{"formula": "monoclinic PtPdTe₂Se₂", "sg": "P2/m", "case": "superlattice, 1/1 stacking", "xc": "PET-MAD-S 1.6 (machine-learned potential)", "formation energy [eV per atom]": -0.40}
{"formula": "tetragonal Al₃Au", "sg": "I4/mmm", "xc": "DFT (r2SCAN)", "density [g/cm³]": 7.151, "mean distance to the nearest neighbour [Å]": 2.833, "lattice constant a [Å]": 4.006, "lattice constant c [Å]": 8.043, "mean distance from Au to its 12 nearest neighbours [Å]": 2.836}
{"formula": "MoSSe", "case": "isolated sheet", "xc": "PBE+D3(BJ)", "lattice constant a [Å]": 3.215, "mean distance to the nearest neighbour [Å]": 2.447, "height between the outermost atoms [Å]": 3.245}
{"formula": "trigonal MgCdSe₂", "sg": "P3m1", "xc": "DFT-PBE", "lattice constant a [Å]": 4.321, "lattice constant c [Å]": 7.013, "density [g/cm³]": 4.315, "mean distance to the nearest neighbour [Å]": 2.622, "mean distance from Mg to its 4 nearest neighbours [Å]": 2.610}
{"formula": "tetragonal Sn₂Pb₂Se₂TeS", "sg": "P4/mmm", "case": "superlattice, 1/1 stacking", "xc": "DFT-PBE", "volume [Å³ per atom]": 29.5}
{"formula": "trigonal YLuO₃", "sg": "P3̄m1", "case": "superlattice, 4/4 stacking", "xc": "mBJ", "hole mass (harmonic mean over directions) [m_e]": 1.450}
{"formula": "orthorhombic FeCoPt₂Pd₂Ni₂", "sg": "Pmmm", "case": "superlattice, 1/1 stacking", "xc": "DFT-PBE", "mean distance from Co to its 12 nearest neighbours [Å]": 2.674}
{"formula": "ZrS₂", "case": "isolated sheet", "xc": "DFT (LDA)", "calculated band gap [eV]": 0.96}
{"formula": "hexagonal LiScSe₂", "sg": "P6̄m2", "xc": "DFT-PBE", "remark": "doubtful", "mean electron effective mass [electron masses]": 1.02}
{"formula": "orthorhombic Cd₄SSe₂Te", "sg": "Pmmm", "xc": "DFT (LDA)", "density of states within about 0.4 eV of the Fermi level [states/eV per atom]": 0.264, "shear modulus (Hill average) [GPa]": 33.59, "Young's modulus (Hill average) [GPa]": 87.48, "highest zone-centre vibration of the computed cell [cm⁻¹]": 216.0, "Poisson's ratio (Hill average)": 0.302, "longitudinal speed of sound in a polycrystal [km/s]": 4.090}
{"formula": "orthorhombic InAlP₂", "sg": "Pmc2₁", "xc": "PW91", "calculated band gap [eV]": 1.51, "measured": "Al0.5In0.5P (alloy, F-43m): smallest direct gap 2.61 eV (film, 6e+17 carriers per cm³, p-type cladding layer in laser structure, photoreflectance)"}
{"formula": "MnBi₂Te₄", "case": "isolated sheet", "xc": "PBE+rVV10L+U", "ionization potential [eV]": 4.89}
{"formula": "cubic Mg₂Si", "sg": "Fm3̄m", "xc": "PET-MAD-S 1.6 (machine-learned potential)", "volume [Å³ per atom]": 21.1, "measured": "volume 21.34 Å³/atom (diffraction)"}
{"formula": "ScSbSe₂Te", "case": "isolated sheet, 0°-stacked bilayer with Te directly above non-interfacial Se", "xc": "DFT (LDA)", "remark": "doubtful", "work function [eV]": 3.86}
{"formula": "orthorhombic AgCu₃Ni₂Sn₂", "sg": "Pmm2", "xc": "SevenNet-l3i5 (machine-learned potential)", "formation energy [eV per atom]": -0.02}
{"formula": "tetragonal AgPb", "sg": "P4/mmm", "case": "superlattice, 1/1 stacking", "xc": "DFT (LDA)", "bulk modulus [GPa]": 84}